Calculated properties

Calculations on tetragonal silver aluminum ditelluride in I4̄2d with HSE06 yield a bulk modulus of 45 GPa.
Calculations on Bi incorporated on the Ni sublattice (Bi_{Ni}) (site 1 of 2) in kagome-staircase nickel orthovanadate (1 in 6) with PBEsol yield a substitution energy of 0.41 eV.
Calculations on gamma-indium(II) selenide with LDA yield a calculated smallest direct gap of 0.182 eV. When it is measured, the smallest direct gap is 1.35 eV (rhombohedral).
Calculations on a tetragonal SrCuSF(100) slab in P4/nmm (17.5 Å film) with HSE06 yield a calculated band gap of 2.61 eV. In the lab, bulk SrCuSF (P4/nmm) shows a band gap of 3.1 eV.
Calculations on the neutral Ir vacancy (VIr) in cubic ScZrIrAg in F4̄3m (32-atom cell, from the pure elements) with r2SCAN yield a formation energy of 3.19 eV.
Calculations on Re incorporated on the Mn sublattice (Re_{Mn}) in monoclinic V₃CrMn in C2/c (1 in 6) with r2SCAN yield a density of states within about 0.4 eV of the Fermi level of 0.777 states/eV per atom.
With optB88-vdW, we obtain for ilmenite-type lithium metaniobate a bulk modulus of 84 GPa. Measurements on LiNbO3 (R3c) find a bulk modulus of 112 GPa.
Calculations on Nb substituting for Mo in V3Mo in Fm-3m (1 in 8) with HSE12 yield a density of states within about 0.4 eV of the Fermi level of 1.034 states/eV per atom.
Calculations on a monoclinic MgCdZn₄O₆(100) slab in C2/m (19.5 Å film) with HSE06 (remark: doubtful: the run may have ended in a false, metastable or unconverged electronic or spin state) yield an ionization potential of 6.21 eV.
With r2SCAN, we obtain for a rhombohedral ordered Mg₀.₂₅Cd₀.₅Zn₀.₂₅S(112̄0) slab in R3m (10.0 Å film) an ionization potential of 6.32 eV.
With PBEsol, we obtain for a neutral Si vacancy (next to 4 Mo, 5 Si and 1 W) in TaWMoSi6 in I4mm (36-atom cell) a density of states within about 0.4 eV of the Fermi level of 0.322 states/eV per atom.
Calculations on a tetragonal SrLa₄Se₅(110) slab in I4/mmm (9.1 Å film) with HSE06 (remark: doubtful: it includes the strain energy of another functional's geometry) yield a surface energy of 0.47 J/m².